ZnAlAsS [R3m] was studied in r²SCANh, where its calculated Eg equals 2.4 eV.
PdTi15Sn4O40 [P-1] was studied in r²SCANh, where its calculated Eg equals 2.4 eV.
Mg3B2N4 [P2/c] was studied in HSE06, where its magnetization M equals 0.0 μ_B/atom.
In2Se5 [Cc] was studied in r²SCAN+rVV10, where its V/N equals 28 Å^3/atom.
Within r2SCAN, Y2GaHf3N3 [C2/m] is found to have a ΔEf of -1.5 eV per atom.
Within r2SCAN, Mn2Ga3 [P4/m] is found to have a ΔEf of -0.2 eV per atom.
Within r2SCAN, Gd6MoO12 [R-3] is found to have a bulk modulus of 149 GPa.
Within r2SCAN, La3Ir2O [C2/c] is found to have a ΔEf of -1.5 eV per atom.
Within r2SCAN, Cs12O3Te2 [Pm] is found to have a theoretical density of 3.48 g cm⁻³, an energy relative to competing phases of 40 meV/atom, a crystal binding energy relative to isolated atoms of 2.29 eV per atom and a density of states at the Fermi level of 0.16 per eV per atom.
HgZnGa3As3Se2 [P1] was studied in r2SCAN, where its theoretical density equals 5.96 g cm⁻³, its energy relative to competing phases equals 27 meV/atom and its crystal binding energy relative to isolated atoms equals 2.89 eV per atom.
A (010) slab of Mg7Pt23Au4 [Cmmm] was studied in r2SCAN, where its surface energy σ equals 0.9 J/m².
Within r2SCAN, a (112) slab of ThMn2B2C [I4/mmm] is found to have a work function Φ of 3.7 eV.
Within r²SCAN+U, MnTi4GeO12 [Cmmm] is found to have a shear modulus μ of 125 GPa and a modulus of elasticity of 318 GPa.
A (100) slab of Sr3La2Te2O12 [P21/c] was studied in r2SCAN, where its ionization potential (IP) equals 4.5 eV.
Ir2CuGa3 [C2] was studied in r2SCAN, where its magnetization M equals 0.0 μ_B/atom.
YMgBePN4 [I-4] was studied in PBEsol ΔSCF, scaled to measurement, where its estimated energy of the first Ce³⁺ 4f–5d absorption band equals 2.61 eV.
Within r2SCAN, Ta3Mo3N4 [P4mm] is found to have a shear modulus μ of 180 GPa and a modulus of elasticity of 457 GPa.
Within the study of doping limits (r²SCAN+rVV10, against HSE06's band edges), NbS3-I [P-1] is found to have an EC − EF at the n-type doping limit of -0.36 eV and an EF − EV at the p-type doping limit of 0.04 eV.
K2Nb3S6 [P63/mcm] was studied in r2SCAN, where its ΔEf equals -1.4 eV per atom.
Within r2SCAN, CaTc2Ge2 [I4/mmm] is found to have a calculated Eg of 0.0 eV.
Within r²SCAN+rVV10, against HSE06's band edges, the H interstitial (H_{i}) in ordered MgTe0.25Se0.75 [R-3m] is found to have a formation energy of H_i⁺ at the VBM of 1.35 eV.
Within the study of doping limits (r²SCAN+rVV10, against HSE06's band edges), LiSbS2 [Pnma] is found to have an EC − EF at the n-type doping limit of 0.52 eV.
β-GaSe [P63/mmc] was studied in HSE06, where its calculated direct band gap equals 1.88 eV. Experiment gives it a smallest direct gap of 1.97 eV (powder, diffuse reflectance).
Within r2SCAN, Ba3Bi2Al2O3 [R32] (elements: metals) is found to have a ΔE for the lowest-energy site swap of two unlike atoms of 3.59 eV.
Within r2SCAN, La3BiO3 [P42/mnm] is found to have a magnetization M of 0.0 μ_B/atom.
Within r²SCAN+rVV10, Mg5O4(OH)F [P-3m1] is found to have a ΔEf of -2.9 eV per atom.
A (103) slab of KCu4Se3 [P4/mmm] was studied in r2SCAN (remark: perhaps lowered by a distortion), where its surface energy σ equals 0.3 J/m².
CsZr6Te2 [I4/mmm] was studied in PBEsol, where its bulk modulus equals 63 GPa.
Within r2SCAN, a (311) slab of MnFe2Al2 [Cmmm] is found to have a surface energy σ of 1.9 J/m².
Within r2SCAN, NaRh3GeO8 [R-3m] is found to have a theoretical density of 5.22 g cm⁻³, an energy relative to competing phases of 86 meV/atom and a crystal binding energy relative to isolated atoms of 4.59 eV per atom.
Within r2SCAN, the He interstitial (He_{i}) in Ti8MoC6Sb2 [Cm] is found to have a binding energy for single-He insertion of -1.27 eV, a partial atomic volume of a single added He atom of 4.1 Å^3 and a Δμ_tot of the cell upon incorporation of a single He atom of -1.99 μB.
Within learned potential, on a structure that it relaxed and DFT didn't, a (0001) slab of Hg3MoTe2 [P-6m2] (slab: large) is found to have an E_ads(O) from an ML potential on its own relaxed geometry without DFT relaxation of 2.71 eV, an OOH adsorption energy from a machine learning potential (structure relaxed with that potential, not DFT) of 4.88 eV and an E_ads(O) − E_ads(OOH) (ML potential energies and geometry, not DFT-relaxed) of -2.17 eV.